{"compound": "NiPtSi2", "space_group": "Pmn2_1", "system": "(100) facet, 3.5 Å film", "method": "DFT (PBE)", "work function [eV]": 4.58}
{"compound": "W4BO", "space_group": "I-4m2", "system": "(100) surface, 8.7 Å film", "method": "DFT (PBE)", "work function [eV]": 4.52}
{"compound": "B2CLaRh2", "space_group": "I4/mmm", "system": "(100) facet, 5.8 Å film", "method": "r2SCAN meta-GGA", "work function [eV]": 3.89}
{"compound": "B2CoNi", "space_group": "P2_1/m", "system": "(001) facet, 16.0 Å film", "method": "DFT-LDA", "work function [eV]": 4.96}
{"compound": "FeLiP", "space_group": "P4/nmm", "system": "(100) facet, 5.5 Å film", "method": "DFT (PBEsol)", "remark": "doubtful", "work function [eV]": 4.33}
{"compound": "niobium phosphide", "space_group": "I4_1md", "system": "(110) facet, 3.5 Å film", "method": "DFT-LDA", "work function [eV]": 4.53}
{"compound": "GeMnPd", "space_group": "P-62m", "system": "(10-10) facet, 16.3 Å film", "method": "DFT (PBEsol)", "work function [eV]": 4.54}
{"compound": "zirconium disilicide", "space_group": "Cmcm", "system": "(001) facet, 9.1 Å film", "method": "r²SCAN+rVV10", "work function [eV]": 4.48, "observed": "ZrSi2 (Cmcm): work function = 3.9 eV"}
{"compound": "lithium iron(III) oxide", "space_group": "I4_1/amd", "system": "(001) facet, 6.1 Å film", "method": "DFT (PBEsol)", "work function [eV]": 4.52}
{"compound": "niobium", "system": "film with its surfaces parallel to the (110) planes, about 12 Å thick, with Ta for the outermost Nb", "method": "DFT (PBEsol)", "work function [eV]": 4.82}
{"compound": "TaRuNiAl", "space_group": "P4mm", "system": "(110) surface, 8.6 Å film", "method": "DFT (PBE)", "work function [eV]": 4.42}
{"compound": "ThCo2As2", "system": "(100) film, about 8 Å thick (on the ordered crystal's own axes), with Ru for the outermost Co", "method": "DFT-LDA", "work function [eV]": 4.15}
{"compound": "iron palladium", "space_group": "R-3m", "system": "(11-20) facet, 9.5 Å film", "method": "DFT (PBE)", "work function [eV]": 4.37}
{"compound": "titanium dioxide", "system": "film with its surfaces parallel to the (110) planes, about 8 Å thick, with S for the outermost O", "method": "DFT (PBE)", "work function [eV]": 4.97}
{"compound": "3R-MoSSe", "system": "2D sheet, 4 layers", "method": "WC", "remark": "doubtful", "work function [eV]": 5.75}
{"compound": "hexagonal close-packed rhodium", "system": "(0001) facet, 10.8 Å film", "method": "r2SCAN meta-GGA", "work function [eV]": 5.21, "observed": "Rh (Fm-3m): work function = 4.65 eV"}
{"compound": "GST124", "space_group": "R3m", "system": "2D sheet, 2 layers", "method": "rev-vdW-DF2", "remark": "doubtful", "work function [eV]": 5.29}
{"compound": "C6Li", "space_group": "P6/mmm", "system": "(10-10) facet, 3.7 Å film", "method": "DFT (PBEsol)", "work function [eV]": 6.27}
{"compound": "tantalum hemicarbide", "system": "film with its surfaces parallel to the (10-10) planes, about 8 Å thick, with W for the outermost Ta", "method": "DFT (PBEsol)", "work function [eV]": 4.12}
{"compound": "HfZr2N3", "space_group": "I4/mmm", "system": "(001) surface, 20.6 Å film", "method": "DFT (PBE)", "work function [eV]": 2.12}
{"compound": "cesium", "system": "film with its surfaces parallel to the (110) planes, about 8 Å thick, with Ba for the outermost Cs", "method": "PBE+SOC", "work function [eV]": 0.72}
{"compound": "graphite (carbon)", "space_group": "P6_3/mmc", "system": "2D sheet, 3 layers", "method": "DFT-LDA", "work function [eV]": 4.53, "observed": "C (graphene, P63/mmc): work function = 4.6 eV (monolayer)"}
{"compound": "Be2CaGe2", "space_group": "P4/nmm", "system": "(100) facet, 10.1 Å film", "method": "DFT (PBE)", "work function [eV]": 4.07}
{"compound": "NiFe", "space_group": "P-6m2", "system": "(11-20) surface, 8.6 Å film", "method": "DFT (PBEsol)", "work function [eV]": 4.42}
{"compound": "C2SiTa", "space_group": "P6_3mc", "system": "(10-10) facet, 5.6 Å film", "method": "DFT (PBE)", "work function [eV]": 4.20}
{"compound": "phi-AgIn2", "space_group": "I4/mcm", "system": "(101) facet, 6.7 Å film", "method": "DFT (PBE)", "work function [eV]": 3.97}
{"compound": "face-centered cubic lithium", "system": "(001) facet, 17.2 Å film", "method": "DFT (PBE)", "work function [eV]": 3.13, "observed": "Li (bcc, Im-3m): work function = 2.93 eV (298 K)"}
{"compound": "CoFe2Rh", "space_group": "Cmcm", "system": "(001) facet, 4.1 Å film", "method": "DFT (PBE)", "work function [eV]": 4.68}
{"compound": "Ti2ZnSn", "space_group": "Pmmm", "system": "(110) surface, 9.5 Å film", "method": "DFT (PBE)", "work function [eV]": 3.89}
{"compound": "manganese distannide", "space_group": "I4/mcm", "system": "(101) facet, 6.2 Å film", "method": "DFT (PBEsol)", "work function [eV]": 4.30}
{"compound": "zirconium diselenide", "system": "substitutional phosphorus on the selenium site in a sheet, 12.5% P", "method": "PBE+SOC", "work function [eV]": 5.87}
{"compound": "L10 AuPd", "system": "(110) facet, 10.0 Å film", "method": "DFT (PBEsol)", "work function [eV]": 5.46}